Computed values

crystal & symmetry & system & theory & remark & electron effective mass [electron masses] & expt. \\
\hline
cubic AlNbO4 (aluminum niobate) & Fd-3m, cubic & - & DFT (LDA) & - & 1.80 & - \\
monoclinic CsNaZn2AsP & Pm, monoclinic & 2 + 2 superlattice & DFT-r2SCAN & - & 0.14 & - \\
rhombohedral CsRbKCu3AsP & R3m, rhombohedral & 1 + 1 superlattice & DFT-r2SCAN & - & 0.58 & - \\
orthorhombic SnPbBiSbO4Cl2 & Amm2, orthorhombic & 1 + 1 superlattice & LAK & - & 0.45 & - \\
monoclinic Si2Ge2N4SO & Cm, monoclinic & 2 + 2 superlattice & DFT-HSE06 & - & 0.39 & - \\
orthorhombic Al2SeS & Cmme, orthorhombic & 2 + 2 superlattice & TASK & - & 0.42 & - \\
Mg2SnGeO6 & Amm2 & 2 + 2 superlattice & DFT-r2SCAN & - & 0.29 & - \\
tetragonal MgGeSb2 & I-42d, tetragonal & - & DFT-HSE06 & - & 0.07 & - \\
orthorhombic Mg3ZnS2Te2 & Pmm2, orthorhombic & - & DFT-HSE06 & - & 0.24 & - \\
YAgTe2 & P-3m1 & - & TASK & - & 0.55 & - \\
tetragonal Re2AlGaSi2 & P4mm, tetragonal & 1 + 1 superlattice & DFT-PBEsol & doubtful: the gap is so narrow that the bands may be inverted & 0.50 & - \\
triclinic Bi2TaNbO8 & P-1, triclinic & 2 + 2 superlattice & DFT-r2SCAN & doubtful & 1.80 & - \\
ZnSe & P42/mnm & - & DFT-HSE06 & - & 0.14 & ZnSe (F-43m): electron mass 0.13 m_e \\
trigonal GdInO3 (gadolinium indate) & P-3m1, trigonal & 2 + 2 superlattice & DFT-r2SCAN & - & 0.31 & - \\
monoclinic AgAuSnO2 & C2/c, monoclinic & - & WC & - & 0.45 & - \\
trigonal SrCaMgH6 & P3m1, trigonal & 1 + 1 superlattice & DFT-PBEsol & doubtful & 0.45 & - \\
tetragonal Ga4P2AsSb & I-4, tetragonal & - & TASK & doubtful & 0.18 & - \\
Ga2AlInPAs3 & Pmm2 & 2 + 2 superlattice & DFT-r2SCAN & - & 0.08 & - \\
monoclinic Ba2Ca4SeTe5 & C2/m, monoclinic & - & DFT-r2SCAN & doubtful & 0.38 & - \\
monoclinic Cs2AuCuTeSe & C2/m, monoclinic & 2 + 2 superlattice & DFT-PBEsol & - & 0.31 & - \\
trigonal Ba2AlGaSn2H2 & P3m1, trigonal & 1 + 1 superlattice & DFT-PBEsol & - & 0.07 & - \\
hexagonal YInO3 (yttrium indium oxide) & P6_3/mmc, hexagonal & - & DFT-PBEsol & - & 0.33 & - \\
rhombohedral CsRbBr2Cl4 & R-3m, rhombohedral & 1 + 1 superlattice & DFT-r2SCAN & - & 1.17 & - \\
PtGeTe & P213 & - & DFT-r2SCAN & doubtful: two programs disagree under PBEsol & 0.86 & - \\
rhombohedral CaAsH & R3m, rhombohedral & - & BLYP & - & 0.39 & - \\
monoclinic Li3AgH4S4 & P2, monoclinic & - & DFT-r2SCAN & - & 0.46 & - \\
tetragonal CuAlBr4 (copper(I) tetrabromoaluminate) & I-4, tetragonal & - & DFT-PBEsol & - & 0.33 & - \\
SrYO2I & I4mm & - & vdW-DF2 & - & 0.90 & - \\
zircon-type gadolinium arsenate & - & - & DFT-HSE06 & - & 0.44 & - \\
Cu2AlGaO4 & P-6m2 & 2 + 2 superlattice & DFT-HSE06 & - & 0.66 & - \\
monoclinic Sr2MgZnP2F2 & P2_1/m, monoclinic & 2 + 2 superlattice & DFT-r2SCAN & - & 0.37 & - \\
monoclinic CsRbCaMgSb2 & Pm, monoclinic & 2 + 2 superlattice & DFT-PBEsol & - & 0.17 & - \\